Simulation summary

When stishovite (SiO2) (ε_[100] = -1%, uniaxial) is calculated with HSE06, the calculated band-gap energy is 7.71 eV. In the lab, unstrained SiO2 (P42/mnm) shows an optical gap of 8.75 eV (single crystal, 290 K, optical absorption threshold). We ran r²SCAN+rVV10 on ZrTe2 (R-3m) (+2.4% uniaxial strain along [11-20], other dimensions held) and found that its near-Fermi-level density of states (DOS, window half-width ≈ 0.2 eV) is 0.184 states/eV per atom and its mean magnitude of the group velocity on the Fermi surface is 3.984 10⁵ m/s.